First-principles data

According to PET-OMat-S (machine-learned potential), GdTaO4 (gadolinium orthotantalate) (P2/c) (+1% biaxial strain in the (001) plane) has an average volume per atom of 13.1 Å³ per atom. Experimentally, unstrained GdTaO4 (P2/c) has a volume of 12.61 Å³/atom (diffraction).
According to DD-RSH-CAM, GeSiC2 (P-6m2) (at 3 GPa) has a theoretical minimum direct energy gap of 2.263 eV.